DFT results

At the HSE06 level, MgZnO2 (P-4m2) (+2% uniaxial strain along [001]) shows a calculated smallest direct gap of 3.650 eV. As measured, MgZnO2 (alloy, P63mc) has a band gap of 4.5 eV (film).